Calculated properties

Sn3HfO8 (I-42m), at 2.5 GPa by DFT-r2SCAN => electron effective mass m* 0.26 m0
Ga2NAs (Cm), +1% biaxial strain in the (001) plane by vdW-DF-cx => V/N 17.3 Å³ per atom
Cd2AsF (P-6m2) by AM05 => V/N 22.5 Å³ per atom
Co2PdPbO4 (P2/m) by DFT-PBEsol => volumetric mass density 9.116 g/cm^3, nearest-neighbor distance averaged over all atoms 1.970 Å, cell parameter a 4.873 Å, unit-cell parameter b 2.915 Å, length of lattice vector c 6.551 Å, β (conventional cell) 104.1 deg
Bi2O2Se (I4/mmm), -3% uniaxial strain along [001] by PET-OMAD-S (machine-learned potential) (remark: without LO-TO splitting) => maximum zone-center phonon frequency (no LO-TO splitting) 413 1/cm
Hg8STe7 (Pmmm) by optB88-vdW => DOS within ~0.4 eV of EF 0.488 states/eV per atom
Al3YO6 (C2/m), -2.4% biaxial strain in the (001) plane by HSE06@PBE => calculated minimum direct energy gap 6.636 eV
NiAs-type NiS, -1.2% biaxial strain in the (0001) plane by DFT-PBE => DOS within ~0.2 eV of EF 0.649 states/eV per atom, average vF 3.432 10⁵ m/s, strain-induced change in total energy 2.646 meV/atom, average in-plane normal stress (+ tensile, − compressive) -2.741 GPa
FeKSSe (Cc) by DFT-r2SCAN (remark: not the ground state; doubtful: it includes the strain energy of another functional's geometry) => formation energy -0.85 eV atom⁻¹
SnCoAg2O4 (C2/m), spins ferromagnetic by DFT-PBE => formation energy -0.82 eV atom⁻¹
TiOsP (P-62m), -3% biaxial strain in the (10-10) plane, other dimensions held by DFT-r2SCAN => nearest-neighbor distance averaged over all atoms 2.401 Å, minimum distance from Os to its nearest neighbors 2.316 Å, longest Os bond length in the first coordination shell 2.895 Å
AlGa2InO6 (R3), +2.25% shear strain between [0001] and [11-20] by DFT-PBEsol => calculated band gap 2.59 eV
Sc2Ga2Al3N7 (Cm) by DFT-PBEsol => average distance from the Ga site to its 6 nearest neighbors 2.132 Å
MnTiPb2O6 (P4/mmm), -1% biaxial strain in the (001) plane by DFT-PBE => V/N 11.9 Å³ per atom
GeInSb3S7 (P3m1) by r2SCAN+rVV10 => calculated minimum direct energy gap 0.707 eV
Fe3Mo5Zr4 (C2/m) by PET-OMat-S (machine-learned potential) => lowest zone-center optical phonon frequency (negative if imaginary) 81.42 1/cm
PbZrBa2O6 (P4/mmm), +0.5% biaxial strain in the (110) plane by vdW-DF-C09 (remark: doubtful) => mh* (harmonic average over directions) 1.183 m0
MgSnO2, sheet, -1% biaxial strain in its plane by GLLB-SC (remark: doubtful) => mh* (harmonic average over directions) 1.385 m0
cubic SrTiO3 (Pm-3m), -3% biaxial strain in the (111) plane by rigid-ion Morse (force field) => V/N 11.5 Å³ per atom; vs measured: unstrained SrTiO3 (Pm-3m): volume 11.85 Å³/atom (diffraction)
PdS2 (Pbca), on the lattice of PdSe2 by rVV10 => nearest-neighbor distance averaged over all atoms 2.287 Å, average distance from the S site to its 4 nearest neighbors 2.548 Å
Mg2GeSiO6 (R3), -2.4% biaxial strain in the (0001) plane by DFT-PBEsol => V/N 9.0 Å³ per atom
Ge2BiSbS5 (Cm) by PET-OMat-S (machine-learned potential) => formation energy -0.23 eV atom⁻¹
Cr9K2O19 (C2/m) by PBE+U => cell parameter a 12.41 Å, unit-cell parameter b 3.927 Å, length of lattice vector c 15.05 Å, β (conventional cell) 103.9 deg
CoMnSr2O6 (P4/mmm) by DFT (LDA) => cell parameter a 3.715 Å, length of lattice vector c 7.552 Å, volumetric mass density 6.136 g/cm^3, nearest-neighbor distance averaged over all atoms 2.012 Å, minimum distance from Mn to its nearest neighbors 1.857 Å, longest Mn bond length in the first coordination shell 1.863 Å